Computed values

Compound & Space group & System & observed & Functional & Remark & Valence band maximum below the vacuum level [eV] \\
\hline
KBiSe2 & R3m & (11-20) surface, 6.3 Å film & - & DFT-HSE06 & - & 4.86 \\
GaAl4PSb4 & Imm2 & (100) surface, 4.3 Å film & - & DFT-r2SCAN & - & 5.51 \\
K2HgCl4 & C2/m & (010) surface, 6.2 Å film & - & TASK & - & 5.78 \\
MgSiPAs & - & (010) film, about 8 Å thick ({110} on the underlying tetragonal axes), with Sb for the outermost As & - & DFT-HSE06 & - & 5.49 \\
Pb₃Sn₂Se₂Te₃ (112̄0) & R3m, no. 160 & 6.6 Å film & - & DFT-r2SCAN & - & 4.62 \\
SrNbNO2 & I4cm & (100) surface, 5.5 Å film & - & DFT-r2SCAN & - & 4.46 \\
Sn2Ge2S3Se5 & Pm & sheet, 3 layers & - & PBEsol+D3 & doubtful & 6.11 \\
BaSn2O3 & Imma & (001) surface, 15.4 Å film & - & DFT-HSE06 & - & 4.65 \\
NaO2Cl & C2/c & (100) surface, 8.7 Å film & - & TASK & - & 5.17 \\
AgBS₂ (001) & P2₁, no. 4 & 14.2 Å film & - & HISS & - & 6.40 \\
lutetium pyrosilicate (010) & P2₁/c, no. 14 & 15.9 Å film & - & HISS & - & 8.48 \\
CaNiAsN & P4/nmm & (100) surface, 3.7 Å film & - & DFT-HSE06 & - & 3.36 \\
potassium hexafluoroiridate(V) & R3̄m, no. 166 & (112̄0)-oriented surface, 7.6 Å film & - & DFT-HSE06 & - & 8.59 \\
SbSeCl & P3m1, no. 156 & atomically thin sheet, 3 layers & - & TASK & doubtful & 4.07 \\
Li₃ClI₂ (100) & Imm2, no. 44 & 4.3 Å film & - & BEEF-vdW & - & 7.05 \\
thallium fluoride & - & (010)-oriented film, about 9 Å thick, with K for the outermost Tl & - & HSEsol & - & 5.42 \\
SrZn₂P₂ (101) & I4/mmm, no. 139 & 11.2 Å film & SrZn2P2 (P-3m1): ionisation energy = 5 eV (powder, photoelectron yield spectroscopy) & TM & - & 4.70 \\
palladium tetrafluoride (100) & Fdd2, no. 43 & 11.5 Å film & - & r2SCAN-L & - & 8.63 \\
LaZnPO (101) & P4/nmm, no. 129 & 10.9 Å film & - & DFT-r2SCAN & - & 2.90 \\
InAlPSb (010) & Cc, no. 9 & 4.2 Å film & - & DFT-r2SCAN & - & 5.58 \\
CaMgSb2 & Pmmn & (100) surface, 8.7 Å film & - & r2SCAN+D3(BJ) & - & 3.86 \\
CsAgCl2 & P4/nmm & (100) surface, 7.4 Å film & - & DFT-PBEsol & - & 5.31 \\
FrNa₂AsS₄ (100) & I4̄2m, no. 121 & 14.4 Å film & - & DFT-PBEsol & - & 5.60 \\
LaBr3 & - & (0001) film, about 11 Å thick, with I for the outermost Br & - & DFT-PBEsol & - & 6.09 \\